{"formula": "BiCuFN", "sg": "P3m1", "xc": "PBEsol", "volume [Å³ per atom]": 17}
{"formula": "W2AlC", "sg": "P63/mmc", "xc": "PBEsol", "volume [Å³ per atom]": 13}
{"formula": "rhombohedral KNbO3", "sg": "R3m", "xc": "PBE", "volume [Å³ per atom]": 13, "observed": "KNbO3 (P4mm): volume 12.98 Å³/atom (diffraction)"}
{"formula": "zincblende mercury(II) selenide", "xc": "PBEsol", "volume [Å³ per atom]": 29, "observed": "volume 28.07 Å³/atom (diffraction)"}
{"formula": "Ba2CuTe3", "sg": "P-6", "xc": "PBE+D3(BJ)", "volume [Å³ per atom]": 47}
{"formula": "CsBaI3", "sg": "Pm-3m", "xc": "TPSS", "volume [Å³ per atom]": 63}
{"formula": "S2SeSn5Te2", "sg": "I4mm", "case": "at 1.5 GPa", "xc": "PBE", "volume [Å³ per atom]": 29}
{"formula": "Co4Fe2GePb", "sg": "P4/mmm", "xc": "PET-OMat-S (machine-learned potential)", "volume [Å³ per atom]": 13}
{"formula": "Bi2Te3 (dibismuth tritelluride)", "sg": "R-3m", "xc": "PBE+D3(BJ)", "volume [Å³ per atom]": 33, "observed": "volume 33.95 Å³/atom (diffraction)"}
{"formula": "Ge2S2Sc2Te3", "sg": "Cm", "xc": "WC", "volume [Å³ per atom]": 25}
{"formula": "rocksalt rubidium bromide", "sg": "Fm-3m", "case": "at 1 GPa", "xc": "PBE+SOC", "volume [Å³ per atom]": 40, "observed": "RbBr (Fm-3m) at ambient pressure: volume 40.65 Å³/atom (diffraction)"}
{"formula": "NbSe3TeW", "sg": "P3m1", "case": "+1.5% biaxial strain in the (0001) plane", "xc": "PBE+D3(BJ)", "volume [Å³ per atom]": 22}
{"formula": "Co4N (tetracobalt nitride)", "sg": "P-43m", "xc": "PBE", "volume [Å³ per atom]": 10}
{"formula": "Al3Cu3InO12Sc2", "sg": "Cm", "xc": "SevenNet-0 (machine-learned potential)", "volume [Å³ per atom]": 11}
{"formula": "AsFMo", "sg": "R3m", "case": "+1.5% uniaxial strain along [1-100]", "xc": "rVV10", "volume [Å³ per atom]": 17}
{"formula": "24R-carborundum", "case": "at 1.5 GPa", "xc": "Vashishta (force field)", "volume [Å³ per atom]": 10, "observed": "SiC (24-layer polytype, R3m) at ambient pressure: volume 10.37 Å³/atom (diffraction)"}
{"formula": "TiSi (titanium monosilicide)", "sg": "Fm-3m", "xc": "MACE-MPA-0 (machine-learned potential)", "volume [Å³ per atom]": 16}
{"formula": "GeNi3PdSi3", "sg": "Pm", "case": "at 4 GPa", "xc": "PBE", "volume [Å³ per atom]": 13}
{"formula": "BaSrZr2O6", "sg": "Imm2", "xc": "rigid-ion Morse (force field)", "volume [Å³ per atom]": 15}
{"formula": "Ti2VS2Se4", "sg": "P3m1", "case": "-0.75% uniaxial strain along [1-100]", "xc": "PBE+D3(BJ)", "volume [Å³ per atom]": 19}
{"formula": "Br6Cs2InSc", "sg": "Fm-3m", "xc": "r²SCAN", "volume [Å³ per atom]": 38}
{"formula": "NbS4Te4W3", "sg": "Pm", "case": "+2.4% biaxial strain in the (010) plane", "xc": "r2SCAN+D3(BJ)", "volume [Å³ per atom]": 23}
{"formula": "AlB2-type tungsten diboride", "xc": "LDA", "volume [Å³ per atom]": 8, "observed": "volume 8.03 Å³/atom (diffraction)"}
{"formula": "GeSSe", "sg": "Cc", "xc": "PET-OMAD-S (machine-learned potential)", "volume [Å³ per atom]": 25}
{"formula": "L21 Cu2NiSn", "xc": "LDA", "volume [Å³ per atom]": 13, "observed": "volume 13.26 Å³/atom (diffraction)"}
{"formula": "cubic germanium(II) telluride", "sg": "Fm-3m", "xc": "r²SCAN", "volume [Å³ per atom]": 27, "observed": "volume 27.27 Å³/atom (diffraction)"}
{"formula": "Mo2N4NbZr", "sg": "Cmmm", "xc": "PBE", "volume [Å³ per atom]": 11}
{"formula": "cubic perovskite potassium trifluoronickelate", "case": "+2.4% uniaxial strain along [110]", "xc": "PBE", "volume [Å³ per atom]": 13}
{"formula": "Mn3PtN", "sg": "P-4m2", "case": "-2.4% biaxial strain in the (001) plane", "xc": "PET-OMat-S (machine-learned potential)", "remark": "doubtful", "volume [Å³ per atom]": 12, "observed": "unstrained Mn3PtN (Pm-3m): volume 12.53 Å³/atom (diffraction)"}
{"formula": "I2O5 (iodic anhydride)", "sg": "P2_1/c", "case": "+3% biaxial strain in the (010) plane", "xc": "r²SCAN", "volume [Å³ per atom]": 16}
{"formula": "TaW2", "sg": "Fmmm", "xc": "PBE", "volume [Å³ per atom]": 17}
{"formula": "SiSe2 (silicon(IV) selenide)", "sg": "P-3m1", "xc": "PBE+D3(BJ)", "volume [Å³ per atom]": 21, "observed": "SiSe2 (Ibam): volume 28.28 Å³/atom (diffraction)"}